First-principles data

## InNbO3 (P1), no spin
r2SCAN results
cell volume per atom: 15.1 Å^3/atom

## CuAgSiS3 (No. 9)
r²SCANh results
cell volume per atom: 19.2 Å^3/atom

## double perovskite RuNiLa2O6
r2SCAN results
cell volume per atom: 12.3 Å^3/atom
measured: volume = 12.25 Å³/atom (diffraction)

## MoMgLi6O6F2 (No. 71)
r2SCAN results
cell volume per atom: 8.7 Å^3/atom

## CrLi4Se2Br3 (No. 164)
r²SCAN+rVV10 results
cell volume per atom: 19.1 Å^3/atom

## MoLiSe2 (No. 216)
r2SCAN results
cell volume per atom: 17.5 Å^3/atom

## RuAg2SbO6 (No. 148)
r2SCAN results
cell volume per atom: 13.3 Å^3/atom

## PdCs2As2 (No. 63)
r2SCAN results
cell volume per atom: 34.4 Å^3/atom

## Tl2HfBr6 (Fm-3m)
PBE results
cell volume per atom: 34.7 Å^3/atom

## AuCdAl (F-43m)
r2SCAN results
cell volume per atom: 20.7 Å^3/atom

## CdSrGe (No. 62)
r2SCAN results
cell volume per atom: 25.6 Å^3/atom

## C4H6S4 (No. 2)
r²SCAN+rVV10 results
cell volume per atom: 12.8 Å^3/atom